First-principles data

crystal & symmetry & system & method & remark & result & expt. \\
\hline
copper iodide-V & - & - & GW (G₀W₀@LDA) & - & theoretical Eg 2.39 eV & CuI (zincblende, F-43m): band gap 3.1 eV \\
CuV2Se4 & Fd-3m & on the lattice of CuCr2Se4 & PBEsol & doubtful & mean density of states in a window of roughly ±0.4 eV centred on EF 0.758 states/eV per atom; spin polarisation near the Fermi level 77.14 % & - \\
Rb2HgBiF6 & Fm-3m & - & PBEsol & - & a-axis length 9.485 angstrom; density 5.406 g/cm3; average nearest-neighbor distance ⟨dNN⟩ 2.488 angstrom & - \\
SrSc2HfO6 & R32 & - & HSE06 & - & theoretical minimum direct band gap 4.470 eV & - \\
zinc-blende hafnium monocarbide & F-43m & - & PW91 & - & theoretical Eg 0.32 eV & - \\
ScInN2 & C2/m & +0.8% biaxial strain in the (001) plane & PET-OMAD-S (machine-learned potential) & - & E_strained − E_unstrained 1.774 meV per atom; average in-plane stress (tensile positive) 2.975 GPa & - \\
KLaTi2O6 & Amm2 & - & MACE-MPA-0 (machine-learned potential) & - & volume 12.3 A^3/atom & - \\
Cu6Ir3Pt & P-6m2 & at 6 GPa & PBE+D3(BJ)-ATM & - & mean density of states in a window of roughly ±0.2 eV centred on EF 0.928 states/eV per atom & - \\
TaMoW2 & F-43m & - & rev-vdW-DF2 & - & volume 16.2 A^3/atom & - \\
niobium diarsenide (NbAs2) & C2/m & +1% uniaxial strain along [100] & PBEsol & - & a-axis length 9.427 angstrom; unit-cell parameter b 3.358 angstrom; c-axis lattice parameter 7.777 angstrom; density 7.539 g/cm3; average nearest-neighbor distance ⟨dNN⟩ 2.607 angstrom; smallest first-neighbour distance of arsenic 2.469 angstrom & NbAs2 (C2/m): a = 9.356, b = 3.383, c = 7.797 Å (powder X-ray diffraction, on the paper's own axes); unstrained NbAs2 (monoclinic, C2/m): density 7.41 g/cm³ \\
lithium hexafluoroarsenate (LiAsF6) & R-3 & +3% biaxial strain in the (10-10) plane, other dimensions held & PBE & - & E_strained − E_unstrained 1.402 meV per atom; average in-plane stress (tensile positive) 1.325 GPa & - \\
RhCuAl2 & P4/mmm & - & PBE & - & volume 13.5 A^3/atom & - \\
Ge3Si3N8 & C2 & +2% biaxial strain in the (010) plane & PBE & - & maximum distance from Si to its first-shell neighbors 1.787 angstrom; lattice strain perpendicular to the (010) planes -2.030 % & - \\
TiMoN & I-4m2 & -0.8% biaxial strain in the (001) plane & PBE & - & volume 12.0 A^3/atom & - \\
Ta3W3N4 & P4mm & - & PBEsol & - & formation enthalpy -0.80 eV/atom & - \\
SiSn3Se8 & Cmmm & at 1 GPa & PBE & - & volume 26.7 A^3/atom & - \\
WTeMo2O12 & I4mm & +2% biaxial strain in the (001) plane & PBE & doubtful & hole eff. mass (directional harmonic avg.) 1.659 m₀ & - \\
CuNi2S4 & Fd-3m & - & SevenNet-0 (machine-learned potential) & - & lowest zone-center optical phonon frequency (negative if imaginary) 80.83 cm-1 & - \\
Gd3NbO7 & C2221 & - & PBE+U & - & net magnetic moment μ 1.91 μ_B/atom & - \\
Na4Sb3Br3 & Cm & - & PET-OMAD-S (machine-learned potential) & - & lowest zone-center optical phonon frequency (negative if imaginary) -50.81 cm-1 & - \\
W3NbSe5Te3 & P3m1 & - & LAK & doubtful: it includes the strain energy of another functional's geometry & formation enthalpy -0.35 eV/atom & - \\
Ta2Nb2AsN3 & C2 & - & PET-OMAD-S (machine-learned potential) & - & isotropic shear modulus μ (Hill approximation) 132.1 GPa; Young's modulus E in the Hill approximation 336.0 GPa & - \\
chalcopyrite CuAlS2 & I-42d & - & SevenNet-l3i5 (machine-learned potential) & - & formation enthalpy -0.82 eV/atom & - \\
NaLiTe & P4/nmm & - & PET-OMAD-S (machine-learned potential) & without LO-TO splitting & highest-frequency Γ mode without LO–TO splitting 354 cm-1 & - \\
Li2AgTl & Fm-3m & - & PBEsol & - & mean density of states in a window of roughly ±0.2 eV centred on EF 0.303 states/eV per atom; avg. Fermi velocity vF 10.96 10⁵ m/s & - \\
Mn3Pt3Ni2 & P4mm & - & SevenNet-0 (machine-learned potential) & not the ground state & lowest zone-center optical phonon frequency (negative if imaginary) 49.41 cm-1 & - \\
LaRu3Si2 & P6/mmm & - & PBE & - & lowest zone-center optical phonon frequency (negative if imaginary) 37.40 cm-1 & - \\
HfTiTe6 & - & 2D slab & LDA & - & mean density of states in a window of roughly ±0.2 eV centred on EF 0.384 states/eV per atom & - \\
MgZn3O4 & P3m1 & - & vdW-DF-C09 & - & CBM effective mass 0.20 m₀ & - \\
GeSi7 & R3m & - & PBEsol & - & theoretical minimum direct band gap 1.255 eV & - \\
Ag2NiSn & Pmn21 & -2.4% biaxial strain in the (010) plane, other dimensions held & PBEsol & - & average nearest-neighbor distance ⟨dNN⟩ 2.708 angstrom; smallest first-neighbour distance of silver 2.712 angstrom; maximum distance from Ag to its first-shell neighbors 2.903 angstrom & - \\
AlCu & P-6m2 & +1% uniaxial strain along [1-100] & AM05 & - & mean density of states in a window of roughly ±0.2 eV centred on EF 0.242 states/eV per atom; avg. Fermi velocity vF 8.282 10⁵ m/s; E_strained − E_unstrained 0.271 meV per atom; tension-positive uniaxial stress 0.978 GPa & - \\